{"formula": "ZrWN2", "sg": "P-6m2", "case": "2 + 2 superlattice", "xc": "SevenNet-l3i5 (machine-learned potential)", "average volume per atom [Å³/atom]": 11}
{"formula": "HfSSe", "case": "ultrathin sheet, two layers, parallel, S over S", "xc": "PBEsol", "ionization potential [eV]": 5.7}
{"formula": "HfSnGeSiO8", "sg": "Cmmm", "case": "2 + 2 superlattice", "xc": "r2SCAN", "average distance d_avg from Hf to the 6 nearest atoms [Å]": 2.050}
{"formula": "Pt2NiPdGe4", "sg": "P21", "case": "2 + 2 superlattice", "xc": "PBE", "calculated density [g/cc]": 10.93, "mean nearest-neighbour distance [Å]": 2.468, "lattice constant a [Å]": 5.686, "unit cell dimension b [Å]": 6.134, "unit-cell edge length c [Å]": 7.373, "∠(a, c) of the conventional cell [degrees]": 90.12}
{"formula": "Cs2V2I3Br3", "sg": "P-3m1", "case": "2 + 2 superlattice", "xc": "r2SCAN", "remark": "not the ground state", "net spin moment [μB/atom]": 0.6}
{"formula": "TiSnO4", "sg": "P-421m", "case": "2 + 2 superlattice", "xc": "PBE", "calculated density [g/cc]": 5.500, "mean nearest-neighbour distance [Å]": 1.985, "lattice constant a [Å]": 4.723, "unit-cell edge length c [Å]": 6.241, "average distance d_avg from Sn to the 6 nearest atoms [Å]": 2.082, "average distance d_avg from Ti to the 6 nearest atoms [Å]": 1.988}
{"formula": "SrCaH4", "sg": "P4/mmm", "case": "1 + 1 superlattice", "xc": "PBEsol", "calculated density [g/cc]": 2.517, "mean nearest-neighbour distance [Å]": 2.388, "lattice constant a [Å]": 3.939, "unit-cell edge length c [Å]": 5.600, "average distance d_avg from Ca to the 8 nearest atoms [Å]": 2.374, "average distance d_avg from Sr to the 8 nearest atoms [Å]": 2.461}
{"formula": "PtSe2", "case": "ultrathin sheet", "xc": "HSE06", "conduction band minimum below the vacuum level [eV]": 4.2}
{"formula": "SbAsFeGaO6", "sg": "R3", "case": "1 + 1 superlattice", "xc": "PBE", "remark": "not the ground state; doubtful", "directionally averaged hole effective mass (harmonic mean) [mₑ]": 1.843}
{"formula": "defect chalcopyrite CdAl2S4", "sg": "I-4", "xc": "PBE", "calculated Eg [eV]": 2.7, "experimental value": "band gap = 4.2 eV (tetragonal, approximate)"}
{"formula": "Bi2Te2Se", "case": "ultrathin sheet, two layers, parallel, Te over Te", "xc": "PBE+D3(BJ)", "lattice constant a [Å]": 4.258, "mean nearest-neighbour distance [Å]": 3.047, "thickness between the outermost atoms [Å]": 18.29, "centre-to-centre interlayer spacing [Å]": 11.02}
{"formula": "Cd3ZnTe2Se2", "sg": "Pm", "xc": "PET-OMAD-S+D3(BJ) (machine-learned potential)", "modulus of rigidity (Hill average) [GPa]": 14.99, "Hill-averaged Young's modulus [GPa]": 41.03, "frequency of the highest optical mode at Γ in the computed cell [1/cm]": 217.5}
{"formula": "GaSe", "case": "ultrathin sheet, two layers, parallel, Se over a hollow", "xc": "PBE+D3(BJ)", "lattice constant a [Å]": 3.778, "mean nearest-neighbour distance [Å]": 2.468, "thickness between the outermost atoms [Å]": 12.79, "centre-to-centre interlayer spacing [Å]": 7.960}
{"formula": "MgI2", "case": "sheet, two layers, parallel, I over Mg", "xc": "HSE06", "calculated lowest direct bandgap [eV]": 4.877}
{"formula": "Zr4S4SeTe3", "sg": "Cm", "xc": "PBEsol", "E_f [eV atom⁻¹]": -1.3}
{"formula": "WSTe", "case": "sheet, two layers, parallel, S over W", "xc": "PET-OMat-S+D3(BJ) (machine-learned potential)", "bilayer binding energy [J m⁻²]": 0.590}
{"formula": "MoS2", "case": "sheet, two layers, turned 180°, S over Mo", "xc": "HSE06", "conduction band minimum below the vacuum level [eV]": 4.0}
{"formula": "Ge2SSe", "sg": "Pmc21", "xc": "rVV10", "calculated density [g/cc]": 4.489, "mean nearest-neighbour distance [Å]": 2.513, "lattice constant a [Å]": 3.832, "unit cell dimension b [Å]": 4.485, "unit-cell edge length c [Å]": 11.03, "average distance d_avg from Se to the 3 nearest atoms [Å]": 2.619}
{"formula": "Pt3PdSi2Ge2", "sg": "Pm", "case": "1 + 1 superlattice", "xc": "r2SCAN", "E_f [eV atom⁻¹]": -0.5}
{"formula": "TiMoSiGe", "sg": "P-6m2", "case": "4 + 4 superlattice", "xc": "LDA", "DOS within ~0.4 eV of EF [states/eV per atom]": 0.635}
{"formula": "Co4NiPtCu2", "sg": "P2/m", "case": "1 + 1 superlattice", "xc": "SevenNet-l3i5 (machine-learned potential)", "E_f [eV atom⁻¹]": 0.0}
{"formula": "CaAl2PbSi", "sg": "P3m1", "xc": "PBE", "E_f [eV atom⁻¹]": -0.1}
{"formula": "WSeS", "sg": "P-6m2", "case": "2 + 2 superlattice", "xc": "PBE+D3(BJ)", "modulus of rigidity (Hill average) [GPa]": 47.58, "Hill-averaged Young's modulus [GPa]": 113.6, "isotropic Poisson ratio (VRH)": 0.194}
{"formula": "Nb2Mo2W2IrPt", "sg": "P1", "case": "2 + 2 superlattice", "xc": "PET-OMat-S (machine-learned potential)", "E_f [eV atom⁻¹]": -0.2}
{"formula": "In2AlGaSb4", "sg": "Pm", "case": "2 + 2 superlattice", "xc": "SCAN", "remark": "doubtful: it includes the strain energy of another functional's geometry", "E_f [eV atom⁻¹]": -0.2}
{"formula": "InGaO2", "case": "ultrathin sheet, two layers, turned 180°, O over a hollow", "xc": "PBE", "remark": "doubtful", "ionization potential [eV]": 7.4}
{"formula": "InGaAl2N4", "sg": "Pm", "case": "1 + 1 superlattice", "xc": "PBE", "average distance d_avg from Ga to the 4 nearest atoms [Å]": 1.991, "average distance d_avg from In to the 4 nearest atoms [Å]": 2.134}
{"formula": "Hf3Zr3AlSn", "sg": "R3", "case": "1 + 1 superlattice", "xc": "rSCAN", "DOS within ~0.4 eV of EF [states/eV per atom]": 1.110}
{"formula": "PbGeSn2S2Se2", "sg": "P4/mmm", "case": "2 + 2 superlattice", "xc": "LDA", "calculated Eg [eV]": 0.0}
{"formula": "FeCo2", "sg": "P-6m2", "xc": "PBE", "lattice constant a [Å]": 2.494, "unit-cell edge length c [Å]": 12.40, "calculated density [g/cc]": 8.633, "mean nearest-neighbour distance [Å]": 2.481, "average distance d_avg from Co to the 12 nearest atoms [Å]": 2.501}
{"formula": "TiCo2Al", "sg": "P4/mmm", "xc": "PW91", "remark": "doubtful: it includes the strain energy of another functional's geometry", "E_f [eV atom⁻¹]": -0.5, "experimental value": "TiCo2Al (Fm-3m): formation enthalpy = -220 kJ/mol, or -0.57 eV/atom (powder, 298 K, high-temperature direct synthesis calorimetry)"}
{"formula": "CuAu-ordered AlGaN2", "case": "1 + 1 superlattice", "xc": "PBEsol+D3(BJ)", "effective mass of electrons [mₑ]": 0.25}